At the HSEsol level, an As dopant on an O site (AsO) in hexagonal dilithium peroxide (As doping level: 2.78%) (remark: doubtful) shows a calculated largest energy gap near the Fermi level of 1.261 eV. Measurements on undoped LiO (P63/mmc) find an optical gap of 3.0 eV (powder, 295 K, UV/Vis diffuse reflectance).
At the DFT-HSE06 level, a Sn dopant on a Nb site (SnNb) in rhombohedral Mg2ScNbO6 (R3, rhombohedral) (1/4 substitution) (remark: doubtful: the run may have ended in a false, metastable or unconverged electronic or spin state) shows a calculated largest energy gap near the Fermi level of 5.213 eV, a calculated occupied-unoccupied gap of 0.000 eV and a maximum local spin moment of 0.132 μB.
According to DFT-HSE06, a neutral As vacancy (site 3 of 4) in In2PAs (P3m1) (48-atom cell) (remark: doubtful) has a calculated largest energy gap near the Fermi level of 0.261 eV and a net spin magnetisation per cell of 1 μB.
At the r2SCAN+D3(BJ) level, M-YTaO4 (C2/c) shows a calculated largest energy gap near the Fermi level of 4.661 eV and a calculated occupied-unoccupied gap of 4.661 eV. As measured, it has a band gap of 5.0 eV (transmittance).
According to DFT-HSE06, a Se dopant on an As site (SeAs) (site 5 of 5) in orthorhombic In8PAs7 (Pmm2, orthorhombic) (1/14 substitution) has a calculated largest energy gap near the Fermi level of 0.353 eV and a calculated occupied-unoccupied gap of 0.000 eV.
According to HSE12, Tl2InTiCl6 (R-3) (remark: doubtful) has a calculated largest energy gap near the Fermi level of 3.307 eV.
According to DFT-HSE06, a Sb dopant on a Te site (SbTe) (6-fold site) in orthorhombic BaYCuTe3 (Cmcm, orthorhombic) (1/18 substitution) has a calculated largest energy gap near the Fermi level of 1.005 eV and a calculated occupied-unoccupied gap of 0.000 eV.
At the DFT-HSE06 level, a Ti dopant on an Al site (TiAl) (site 2 of 2) in monoclinic calcium monoaluminate (P2_1/m, monoclinic) (1/16 substitution) shows a calculated largest energy gap near the Fermi level of 3.308 eV, a calculated occupied-unoccupied gap of 2.931 eV, a net spin magnetisation per cell of 1 μB and a maximum local spin moment of 0.713 μB.
At the GFN1-xTB (tight binding) level, 4H-germanium carbide (P6_3mc, hexagonal) shows a calculated largest energy gap near the Fermi level of 3.014 eV and a calculated occupied-unoccupied gap of 3.014 eV.
At the sX-LDA level, a Ga dopant on an In site (GaIn) in a sheet of InSiTe3 (1/6 substitution) shows a calculated largest energy gap near the Fermi level of 1.006 eV and a calculated occupied-unoccupied gap of 1.006 eV.
According to DFT-HSE06, an I dopant on a Br site (IBr) (site 1 of 2) in orthorhombic Tl2PdFBr3 (Amm2, orthorhombic) (1/12 substitution) (remark: doubtful) has a calculated largest energy gap near the Fermi level of 1.619 eV.
According to HISS, neutral antisite Sb on the P sublattice (SbP) (site 2 of 3) in monoclinic Ga7P3As2Sb2 (Cm, monoclinic) (calculated in a cell of 42 atoms) has a calculated largest energy gap near the Fermi level of 0.537 eV and a calculated occupied-unoccupied gap of 0.537 eV.
According to r2SCAN+D3(BJ), a Sr dopant on a La site (SrLa) in hexagonal lanthanum(III) fluoride (P6_3/m, hexagonal) (1/12 substitution) has a calculated largest energy gap near the Fermi level of 7.352 eV and a calculated occupied-unoccupied gap of 0.000 eV. In experiments on undoped LaF3 (P-3c1), the band gap is 9.7 eV.
According to DFT-PBEsol, a S dopant on a Se site (SSe) (site 1 of 3) in hexagonal La3AgSiSe7 (P6_3, hexagonal) (1/28 substitution) has a calculated largest energy gap near the Fermi level of 1.470 eV and a calculated occupied-unoccupied gap of 1.470 eV.
At the DFT-PBEsol level, the neutral K vacancy (VK) (4-fold site) in rhombohedral K4BeAs2 (R-3m, rhombohedral) (calculated in a cell of 49 atoms) shows a calculated largest energy gap near the Fermi level of 0.938 eV and a calculated occupied-unoccupied gap of 0.000 eV.
According to DD-r2SCANH, a Li dopant on a Na site (LiNa) in monoclinic sodium yttrium diphosphate (P2_1, monoclinic) (1/4 substitution) has a calculated largest energy gap near the Fermi level of 9.507 eV and a calculated occupied-unoccupied gap of 9.507 eV.
According to HISS, a Sb dopant on an As site (SbAs) in orthorhombic MgSiPAs (I2_12_12_1, orthorhombic) (1/10 substitution) has a calculated largest energy gap near the Fermi level of 2.082 eV and a calculated occupied-unoccupied gap of 2.082 eV.
According to DFT-HSE06, V substituting for Al in double perovskite Sr2AlTaO6 (Fm-3m) (1 in 4) (remark: doubtful) has a calculated largest energy gap near the Fermi level of 2.209 eV.
At the DFT-HSE06 level, Cd3ZnSe4 (Amm2) shows a calculated largest energy gap near the Fermi level of 1.583 eV and a calculated occupied-unoccupied gap of 1.583 eV.
At the DSH level, tetragonal Pb5Se4Te (I4/mmm, tetragonal) shows a calculated largest energy gap near the Fermi level of 0.559 eV and a calculated occupied-unoccupied gap of 0.559 eV.
At the SCAN+rVV10 level, a neutral Al-on-In antisite (site 1 of 2) in In2AlN3 (P63mc) (48-atom cell) shows a calculated largest energy gap near the Fermi level of 0.812 eV and a calculated occupied-unoccupied gap of 0.812 eV.
At the DFT-HSE06 level, MgHgSe2 (P1) shows a calculated largest energy gap near the Fermi level of 1.704 eV and a calculated occupied-unoccupied gap of 1.704 eV.
According to DFT-HSE06, Ni substituting for Hg in stannite Cu2HgGeS4 (I-42m) (1 in 4) has a calculated largest energy gap near the Fermi level of 0.893 eV, a calculated occupied-unoccupied gap of 0.000 eV and a maximum local spin moment of 1.235 μB. When undoped Cu2HgGeS4 (high-temperature orthorhombic, Pmn21) is measured, the band gap is 1.6 eV.
According to r2SCAN+D3(BJ), a Li dopant on a Mg site (LiMg) (6-fold site) in orthorhombic Mg2PdO4 (Imma, orthorhombic) (1/16 substitution) has a calculated largest energy gap near the Fermi level of 0.918 eV and a calculated occupied-unoccupied gap of 0.000 eV.